Simulation summary

vaterite lutetium borate in C2/c / DFT (r2SCAN) / volume: 10.4 Å³ per atom [observed: LuBO3 (R-3c): volume 11.31 Å³/atom (diffraction)]
Ca4MgTe3Se2 in C2/m / DFT (r2SCAN) / volume: 28.8 Å³ per atom
beta-zinc oxalate / DFT (r2SCAN) / volume: 10.4 Å³ per atom
In$_{3}$SbS$_{6}$ in P2$_{1}$/m / HSEsol / volume: 22.9 Å³ per atom
Ta₅CsTe₁₀ in Amm2 / r²SCAN+rVV10 / volume: 36.2 Å³ per atom
NaBa$_{8}$Cu$_{3}$(AsO$_{4}$)$_{7}$(SO$_{4}$) in Pm / r²SCAN+U / volume: 17.3 Å³ per atom
Ta3GaB in Cmcm / DFT (r2SCAN) / volume: 14.8 Å³ per atom
cesium scandium oxide (CsSc$_{3}$O$_{5}$) in Pmmm / DFT (r2SCAN) / volume: 14.8 Å³ per atom
NaSc7Ta2C6Cl6 in C2/m / DFT (r2SCAN) / volume: 16.3 Å³ per atom
gadolinium hafnium tantalum oxide (GdHf$_{6}$TaO$_{16}$) in P1 / DFT (r2SCAN) / volume: 11.8 Å³ per atom
scandium zirconium arsenide (Sc$_{3}$ZrAs$_{4}$) in P4/mmm / DFT (r2SCAN) / volume: 20.4 Å³ per atom
Ba$_{2}$Sn$_{2}$AsP$_{3}$ in Fmm2 / r²SCANh / volume: 27.0 Å³ per atom
K12Cd6Te11 in Cm / r²SCAN+rVV10 / volume: 37.5 Å³ per atom
LiAlSi$_{2}$N$_{4}$ in Pc / DFT (r2SCAN) / volume: 9.7 Å³ per atom
calcium aluminum arsenide (CaAlAs) in P4/nmm / r²SCAN+rVV10 / volume: 24.8 Å³ per atom
bismuth scandate in R3c / DFT (r2SCAN) / volume: 13.8 Å³ per atom [observed: BiScO3 (C2): volume 13.73 Å³/atom (diffraction)]